Compound & Symmetry & System & Method & Result & observed \\
\hline
Sc$_6$Mg$_2$N & No. 225 & - & HISS & wavenumber of the lowest-lying optical phonon at the Brillouin zone centre (negative if imaginary) 61.91 cm-1 & - \\
rock-salt titanium(IV) carbide & - & +1.5% [110] uniaxial strain & MS-B86bl & V/N 10.3 Å³/atom & unstrained TiC (Fm-3m): volume = 10.13 Å³/atom (diffraction) \\